- Cu3AgCd2Si2Se4Te4 (C2), using the Cu3AgCd2Si2S4Te4 cell parameters: DFT (r2SCAN) avg. NN distance rNN 2.412 Å, average of the 4 shortest interatomic distances from the Se site 2.446 Å
- Pb2SiTeSe3 (P21/m): DFT (r2SCAN) average of the 11 shortest interatomic distances from the Pb site 3.508 Å
- AlB2-type CrB2: WC density of electronic states g(E) within roughly 0.2 eV on either side of the Fermi level 0.746 states/eV per atom, ⟨vF⟩ 2.914 10⁵ m/s, near-EF spin polarization 41.89 %, largest local spin magnetic moment μ_spin 1.132 μ_B; vs measured: ordered moment = 0.5 μB (for Cr, in a cycloidal order, by neutron scattering, on a very thin sample)
- BeAg2GeTe3S (P1): rSCAN enthalpy of formation -0.26 eV atom⁻¹
- Sr2CoZnO2Se2 (P3m1): MACE-MPA-0 (machine-learned potential) (remark: without LO-TO splitting) highest phonon wavenumber at q = 0 (without LO–TO splitting) 545 cm-1
- SnSeHBr (R3m): DFT (LDA) mean atomic volume 18.6 Å³/atom
- Ti2Nb2Ge3 (R-3m): MACE-MPA-0 (machine-learned potential) (remark: doubtful: it relaxed to a cell whose proportions differ from the given one's by over 8%) bulk modulus 114 GPa
- CoFe6 (R-3m): PBEsol+DMFT largest persistent d-electron local moment in the paramagnet 0.666 μ_B, maximum equal-time d-shell moment 1.930 μ_B, ratio of the quasiparticle effective mass to the band mass 1.845
- NbWZr2S8 (P3m1): HSE06+D3(BJ) mean atomic volume 19.2 Å³/atom
- C4H8Cl2N8Zn (P21/c), at 1.5 GPa: rVV10 calculated bandgap energy 4.26 eV
- Al5InSb2As4 (P3m1): PET-OMat-S+D3(BJ) (machine-learned potential) lowest Γ-point phonon frequency excluding acoustic modes (imaginary reported as negative) 30.30 cm-1
- HBr phase III (Cmc21), +2.4% biaxial strain in the (001) plane, other dimensions held: r2SCAN+D3(BJ) me* 0.40 m₀
- Cu2CdHfSe4 (I-42m), +0.5% uniaxial strain along [001]: hybrid DFT (HSE06) calculated bandgap energy 2.04 eV
- SnSSe (P63mc), +3% biaxial strain parallel to (0001), zero out-of-plane strain: PET-OMat-S+D3(BJ) (machine-learned potential) lowest Γ-point phonon frequency excluding acoustic modes (imaginary reported as negative) 21.22 cm-1
- YScTi2V2Ir4 (C222), (001)-plane biaxial strain: -3%: DFT-PBEsol mean atomic volume 17.4 Å³/atom
- Fe2Pd2Ni3 (C2/m): v2-sregTM magnetic moment per atom 1.20 Bohr magnetons per atom